DFT results

* ordered Sn₀.₅Si₀.₅O₂ (I4̄, #82), Sb_Si center, substitution level 1/5: DFT-LDA total spin magnetic moment of the cell 0.926 Bohr magnetons, largest single-site spin moment (m_max) 0.163 Bohr magnetons
* ordered Ge₀.₇₅Si₀.₂₅ (R3m, #160), Sb_Ge center (next to 4 Ge), substitution level 1/48: PET-MAD-S 1.6 (machine-learned potential) ΔE_sub 0.72 eV
* GaAlAsBi (R3m, #160), Zn_Ga center, substitution level 1/7: GGA-PBEsol average DOS within approximately ±0.4 eV of the Fermi level 0.114 states/eV per atom
* Sb4Se3Te3 (C2/m): PBEsol+D3 formation enthalpy -0.19 eV/atom
* NbYO₄ (P2₁, #4): HSE06@PBE calculated largest Eg near the Fermi energy 4.662 eV, calculated E_LUMO − E_HOMO 4.662 eV; vs experiment: NbYO4 (monoclinic fergusonite, C2/c): band gap = 4.56 eV (powder, 300 K, diffuse reflectance)
* Cs5ClBr4 (I4/m): GGA-PBEsol (remark: without LO-TO splitting) maximum zone-center phonon frequency (no LO-TO splitting) 101 cm⁻¹
* FeZr₂ (101) surface (I4/mcm, #140), thickness t = 6.3 Å: GGA-PBEsol average DOS within approximately ±0.2 eV of the Fermi level 1.389 states/eV per atom
* ZrN (P63/mmc), (10-10) surface, 11.0 Å film: GGA-PBE vacuum work function 4.08 eV; vs experiment: ZrN (Fm-3m): work function = 3.9 eV